Computed values

Calculations on a Cd2ZnS2Te(11-20) slab in No. 156 (6.2 Å thick) with DFT-PBEsol yield an IP of 5.56 eV. Calculations on a Hf3N4(11-20) slab in No. 166 (8.5 Å thick) with HSE03 yield a theoretical minimum vertical band gap of 1.497 eV. Experimentally, bulk Hf3N4 (cubic (c-Hf3N4), I-43d) has a band gap of 1.8 eV. With DD-RSH-CAM, we obtain for CsClF6 in No. 166 a theoretical maximum bandgap in the neighbourhood of the Fermi energy of 6.822 eV and a theoretical energy separation between the highest filled and lowest empty states of 6.822 eV. With DFT-PBEsol, we obtain for SrPt2SnAs in No. 11 a density of electronic states g(E) within roughly 0.2 eV on either side of the Fermi level of 0.459 states/eV per atom. With vdW-DF-C09, we obtain for a FeRh2Pt(100) slab in No. 119 (7.6 Å thick) a density of electronic states g(E) within roughly 0.2 eV on either side of the Fermi level of 1.301 states/eV per atom, a spin polarisation near the Fermi level of -3.81 % and a maximum local spin moment of 3.265 μB. With PET-OMat-S (machine-learned potential), we obtain for Ti6O11Cl in Cm (close pair) (remark: doubtful: the cell, or its vacuum, may be too small for this result) a pair interaction energy (negative = attractive) of 0.525 eV. With PET-MAD-S 1.6 (machine-learned potential), we obtain for a Sc2RhZn(110) slab in No. 225 (9.2 Å thick) a surface energy γ of 1.43 J m⁻². Calculations on HfSe in No. 109 with DFT (r2SCAN) yield a cell length a of 3.550 angstrom, a unit-cell parameter c of 12.29 angstrom, a mass density of 11.04 g cm⁻³, an average nearest-neighbour interatomic distance of 2.710 angstrom and a closest atom–atom distance of 2.710 angstrom. Calculations on ordered Ga0.5Al0.5Se0.5S0.5 in No. 164 with rVV10 yield a bulk modulus B_0 of 33 GPa. Calculations on a SrHfP2(11-20) slab in No. 160 (7.6 Å thick) with DFT-PBEsol yield a theoretical minimum vertical band gap of 0.331 eV. Calculations on Bi2In2Sb2Te9 in Cm with rVV10 yield a density of electronic states g(E) within roughly 0.4 eV on either side of the Fermi level of 0.308 states/eV per atom. With DFT (r2SCAN), we obtain for γ-Sr2GeSe4 a volume of 29.5 Å^3/atom. Experiment gives it a volume of 28.70 Å³/atom (diffraction). With HSE06+D3(BJ), we obtain for a free-standing 2D crystal of Zr2Pt3Se10 in No. 12 (1-layer-thick film) a theoretical minimum vertical band gap of 1.346 eV and a hole effective mass m_h* harmonically averaged over directions of 0.545 m_0. Calculations on a free-standing 2D crystal of BiSeI in No. 11 (2 ML) with TASK yield an IP of 6.38 eV. In the lab, BiSeI (Pnma) shows an ionisation energy of 6.3 eV (approximate; BiOI contamination observed on sample surface). Calculations on LiAgSO4 in No. 82 with TASK yield a theoretical maximum bandgap in the neighbourhood of the Fermi energy of 4.627 eV and a theoretical energy separation between the highest filled and lowest empty states of 4.627 eV. With HISS, we obtain for Mo3MnRu2 in P4/mmm a magnetization M of 0.69 Bohr magnetons per atom.